{"formula": "ZnO", "sg": "P4/nmm", "xc": "DFT-LDA", "remark": "without LO-TO splitting", "highest zone-center phonon [cm⁻¹]": 605, "observed": "ZnO (P63mc): highest zone-centre phonon = 551.7 cm⁻¹ (single crystal, 10 K, inelastic neutron scattering)"}
{"formula": "TaSbO5", "sg": "I4mm", "xc": "PET-OMAD-S (machine-learned potential)", "remark": "without LO-TO splitting", "highest zone-center phonon [cm⁻¹]": 989}
{"formula": "delafossite YCuO2", "sg": "R-3m", "case": "-0.5% uniaxial strain along [0001]", "xc": "DFT (PBE)", "remark": "without LO-TO splitting", "highest zone-center phonon [cm⁻¹]": 656}
{"formula": "vacancy-ordered double perovskite Rb2SnCl6", "sg": "Fm-3m", "case": "-1.5% uniaxial strain along [110]", "xc": "DFT (PBEsol)", "remark": "without LO-TO splitting", "highest zone-center phonon [cm⁻¹]": 303, "observed": "Rb2SnCl6 (Fm-3m): highest zone-centre phonon = 318 cm⁻¹ (at room temperature, by Raman spectroscopy, on small crystals)"}
{"formula": "hexaiododisilane", "sg": "C2/m", "case": "lattice fixed to that of SiBr3", "xc": "SevenNet-l3i5+D3(BJ) (machine-learned potential)", "remark": "without LO-TO splitting", "highest zone-center phonon [cm⁻¹]": 555}
{"formula": "Ti4IrCu3", "sg": "P4/mmm", "xc": "MACE-MPA-0 (machine-learned potential)", "remark": "without LO-TO splitting", "highest zone-center phonon [cm⁻¹]": 251}
{"formula": "zirconium titanate", "sg": "P2_12_12", "case": "(010)-plane biaxial strain: -1.5%", "xc": "DFT (PBE)", "remark": "without LO-TO splitting", "highest zone-center phonon [cm⁻¹]": 778, "observed": "unstrained ZrTiO4 (alloy, Pbcn): highest zone-centre phonon = 799 cm⁻¹ (Raman spectroscopy)"}
{"formula": "δ-niobium nitride", "xc": "RPBE", "remark": "without LO-TO splitting", "highest zone-center phonon [cm⁻¹]": 361}
{"formula": "SnSi3", "sg": "P-4m2", "case": "lattice fixed to that of GeSi3", "xc": "DFT (PBEsol)", "remark": "without LO-TO splitting", "highest zone-center phonon [cm⁻¹]": 533}
{"formula": "AgNiCu2", "sg": "P4mm", "xc": "DFT (PBEsol)", "remark": "without LO-TO splitting", "highest zone-center phonon [cm⁻¹]": 259}
{"formula": "CSi5N8", "sg": "F-43m", "xc": "GFN1-xTB (tight binding)", "remark": "without LO-TO splitting", "highest zone-center phonon [cm⁻¹]": 886}
{"formula": "Hf4ZrC4O", "sg": "R3m", "xc": "MACE-MPA-0 (machine-learned potential)", "remark": "without LO-TO splitting", "highest zone-center phonon [cm⁻¹]": 661}
{"formula": "MgZnO2", "sg": "P3m1", "case": "+2% biaxial strain in (0001), no Poisson relaxation", "xc": "DFT (PBE)", "remark": "without LO-TO splitting", "highest zone-center phonon [cm⁻¹]": 492}
{"formula": "CoCuAl2", "sg": "P4/mmm", "case": "at 8 GPa", "xc": "EAM (force field)", "remark": "without LO-TO splitting", "highest zone-center phonon [cm⁻¹]": 327}
{"formula": "mercury sulfide", "sg": "P3_221", "case": "lattice fixed to that of HgSe", "xc": "PET-OMat-S (machine-learned potential)", "remark": "without LO-TO splitting", "highest zone-center phonon [cm⁻¹]": 339, "observed": "unstrained HgS (cinnabar, P3121): highest zone-centre phonon = 347.6 cm⁻¹ (powder, Raman spectroscopy)"}
{"formula": "WMoS2Se2", "sg": "P3m1", "case": "+2.4% biaxial strain in the (0001) plane", "xc": "PBE+D3(BJ)", "remark": "without LO-TO splitting", "highest zone-center phonon [cm⁻¹]": 428}
{"formula": "Ga2TeSe", "sg": "P6_3mc", "case": "(0001)-plane biaxial strain: -1.5%", "xc": "r2SCAN+rVV10", "remark": "without LO-TO splitting", "highest zone-center phonon [cm⁻¹]": 301}
{"formula": "InGaN2", "sg": "P3m1", "xc": "r2SCAN+rVV10", "remark": "without LO-TO splitting", "highest zone-center phonon [cm⁻¹]": 669}
{"formula": "HgZnSeTe", "sg": "R3m", "case": "-2% uniaxial strain along [0001]", "xc": "DFT (PBE)", "remark": "without LO-TO splitting", "highest zone-center phonon [cm⁻¹]": 200}
{"formula": "YAg2", "sg": "I4/mmm", "case": "+2.25% shear deformation between [110] and [001]", "xc": "DFT (PBE)", "remark": "without LO-TO splitting", "highest zone-center phonon [cm⁻¹]": 164}
{"formula": "Sn4S2SeTe", "sg": "Pm", "xc": "optB88-vdW", "remark": "without LO-TO splitting", "highest zone-center phonon [cm⁻¹]": 246}
{"formula": "K2TiF6", "sg": "P-3m1", "case": "+4.5% shear strain between [11-20] and [1-100]", "xc": "DFT (PBEsol)", "remark": "without LO-TO splitting", "highest zone-center phonon [cm⁻¹]": 592, "observed": "unstrained K2TiF6 (trigonal, P-3m1): highest zone-centre phonon = 614 cm⁻¹ (powder, Raman and INS)"}
{"formula": "LiNbO3-type magnesium metastannate", "xc": "DFT (PBE)", "remark": "doubtful: the cell isn't fully relaxed; without LO-TO splitting", "highest zone-center phonon [cm⁻¹]": 613}
{"formula": "NaLi3H4", "sg": "Pmmm", "xc": "SevenNet-0+D3(BJ) (machine-learned potential)", "remark": "without LO-TO splitting", "highest zone-center phonon [cm⁻¹]": 1212}